First-principles data

crystal  symmetry  system  method  remark  result  experiment
calcium silicon nitride (CaSiN2)  I-42d, no. 122  (110)-oriented surface, 5.5 Å thick  hybrid DFT (HSE06)  -  calculated direct gap Eg,dir 3.557 eV  bulk CaSiN2 (orthorhombic, Pbca): optical gap = 4.16 eV (powder, diffuse reflection spectrum)
NaCd2InS4  I-42m, no. 121  -  hybrid DFT (HSE06)  -  calculated direct gap Eg,dir 2.522 eV; reciprocal of the direction-averaged inverse hole effective mass 0.551 m_e  -
germanium ditelluride (GeTe2)  I-42d, no. 122  (110)-oriented surface, 12.4 Å thick  HSE12  -  calculated direct gap Eg,dir 0.963 eV  -
ordered Ge0.75Si0.25(010) surface  Pmc21, no. 26  H-terminated 20.6 Å slab  TPSS  -  calculated direct gap Eg,dir 0.553 eV  -
Be2H3BO5  P1, no. 1  2D sheet, 1L  HSE12s  -  calculated direct gap Eg,dir 5.019 eV  -
ordered Cd0.5Zn0.5O(010) surface  Cmc21, no. 36  12.6 Å thick  DFT (r2SCAN)  -  calculated direct gap Eg,dir 0.342 eV  -
Si2CGe(100) surface  C2, no. 5  12.0 Å thick  DFT (PBEsol)  doubtful: the gap is so narrow that the bands may be crossed or inverted  calculated direct gap Eg,dir 0.461 eV  -
Cs2K2HgSb2(11-20) surface  R-3m, no. 166  12.2 Å thick  HISS  -  calculated direct gap Eg,dir 1.248 eV  -
AgIBr2(100) surface  C2/m, no. 12  14.7 Å thick  r²SCAN+D4  -  calculated direct gap Eg,dir 0.773 eV  -
PbSn2Se2Te  P3m1, no. 156  -  hybrid DFT (HSE06)  -  calculated direct gap Eg,dir 0.441 eV  -
potassium iododichloride (KICl2)  C2/c, no. 15  (001)-oriented surface, 4.3 Å thick  sX-LDA  -  calculated direct gap Eg,dir 3.536 eV  -
Sn2ZrF8  C2/m, no. 12  -  hybrid DFT (HSE06)  -  calculated direct gap Eg,dir 5.095 eV; reciprocal of the direction-averaged inverse hole effective mass 1.045 m_e  -
ordered Ga0.6Al0.4P0.8Sb0.2(100) surface  Imm2, no. 44  7.9 Å thick  DFT (r2SCAN)  -  calculated direct gap Eg,dir 1.222 eV  -
LiFeN  Pmn21, no. 31  -  hybrid DFT (HSE06)  doubtful  calculated direct gap Eg,dir 0.909 eV  -
Sr2CdTeO6  C2/m, no. 12  -  DFT (PBEsol)  -  calculated direct gap Eg,dir 1.859 eV  Sr2CdTeO6 (P21/c): band gap = 3.8 eV (powder, diffuse reflectance)
BeCd3S2Te2(11-20) surface  R3m, no. 160  6.3 Å thick  HSE12  -  calculated direct gap Eg,dir 2.769 eV  -
BaAl2Te4(100) surface  P4/nbm, no. 125  16.9 Å thick  HISS  -  calculated direct gap Eg,dir 2.855 eV  -
stannous selenide (SnSe)  -  thin (110)-oriented layer, ca. 8 Å thick  HSE03  -  calculated direct gap Eg,dir 1.011 eV  -
YScTe3  P21/m, no. 11  -  DFT (r2SCAN)  -  calculated direct gap Eg,dir 0.789 eV  -
CdHgZnSe3(010) surface  Cm, no. 8  6.3 Å thick  HISS  -  calculated direct gap Eg,dir 2.474 eV  -
Cu2CrS4  P-42m, no. 111  2D sheet, 2 ML  hybrid DFT (HSE06)  doubtful: the run may have ended in a false, metastable or unconverged electronic or spin state  calculated direct gap Eg,dir 1.445 eV  -
MgAg2TiS4  I-4  (100) surface, 14.1 Å film  hybrid DFT (HSE06)  -  calculated direct gap Eg,dir 2.208 eV  -
Fr2NaInF6(110) surface  Fm-3m, no. 225  9.5 Å thick  HISS  -  calculated direct gap Eg,dir 7.756 eV  -
BaCaPb(101) surface  P4/nmm, no. 129  17.8 Å thick  TASK  -  calculated direct gap Eg,dir 0.456 eV  -
CdAlSbSe(11-20) surface  R3m, no. 160  19.5 Å thick  HSE12s  -  calculated direct gap Eg,dir 1.603 eV  -
Sr6SeTe5(010) surface  C2/m, no. 12  6.9 Å thick  HSE12s  -  calculated direct gap Eg,dir 1.665 eV  -
SnSSe  F-43m  -  WC  -  calculated direct gap Eg,dir 0.750 eV  -
GaB3N3P  P3m1, no. 156  -  WC  -  calculated direct gap Eg,dir 0.695 eV  -
FrZnBi  -  thin (11-20)-oriented layer, around 9 angstroms thick, outermost bismuth swapped out for antimony  hybrid DFT (HSE06)  -  calculated direct gap Eg,dir 1.440 eV  -
H2Cd2O3  P-3m1  -  HSE06+D3  -  calculated direct gap Eg,dir 2.194 eV  -
CsGaCl3(010) surface  P-1, no. 2  6.6 Å thick  hybrid DFT (HSE06)  -  calculated direct gap Eg,dir 5.091 eV  -
MgCuP  P4/nmm  (001) surface, 18.3 Å film  mTASK  -  calculated direct gap Eg,dir 1.794 eV  -